formula, symmetry, system, expt., functional, remark, result
Hf3ZrO8, P-42m, "biaxial ε∥ = +1%, (001) plane", -, GGA-PBEsol, -, volume per atom 11.0 Å^3/atom
Mn3CoSi4, R3, -, -, PET-OMat-S (machine-learned potential), -, volume per atom 11.4 Å^3/atom
Sr2ZrHfO6, P4mm, -, -, GGA-PBEsol, -, ΔHf -3.42 eV/atom
In5AlP4As2, P3m1, -, -, HSE06@PBE, -, computed Eg 1.12 eV
CdZnTe2, P-4m2, -, -, GGA-PBE, doubtful: the cell may not be fully relaxed, volume per atom 32.8 Å^3/atom
Mg2CdSnO4, Pm, P = 4 GPa, -, LDA, "doubtful: the cells may differ in a second way, such as a distortion that only some of them made, so their differences needn't come from the stated change", hole effective mass mh* harmonically averaged over directions 0.667 m0
BN, P-6m2, +1.5% biaxial strain in the (0001) plane, -, LDA, doubtful, hole effective mass mh* harmonically averaged over directions 0.899 m0
Hf3S4Se2, -, "nanosheet, uniaxially strained in-plane by -0.5%, normal to a shortest lattice vector", -, GGA-PBE, -, a 3.690 angstrom; lattice constant b 19.02 angstrom; mean nearest-neighbour (NN) spacing 2.571 angstrom; vertical distance between the top and bottom atoms 3.305 angstrom; minimum first-shell distance around Hf 2.537 angstrom; maximum first-shell bond length around hafnium 2.693 angstrom
FeCr2S2Se2, C2/m, "biaxial ε∥ = +0.8%, (001) plane", -, GGA-PBE, -, density of states within about 0.2 eV of the Fermi energy 0.536 states/eV per atom; spin polarization near the Fermi level 84.84 %; largest single-site spin moment (m_max) 3.018 μB; E_strained − E_unstrained 0.552 meV atom⁻¹; avg. in-plane stress (+ = tension) 0.952 GPa
ZrMoC2, P4/mmm, "+1.5% biaxial strain in (001), no Poisson relaxation", -, r²SCAN, doubtful, E_strained − E_unstrained 10.72 meV atom⁻¹
SnGe2Si, Cm, "+3% uniaxial strain along [100], other dimensions held", -, GGA-PBE, -, E_strained − E_unstrained 8.198 meV atom⁻¹; stress along the uniaxial loading direction (positive for tension) 3.340 GPa
β-Zr, Im-3m, -, "Zr (P63/mmc): Young's modulus = 96.5 GPa (298 K), Poisson's ratio = 0.34 (polycrystal, 295 K)", GGA-PBEsol, -, polycrystalline Young's modulus (Hill) 30.06 GPa; νH 0.448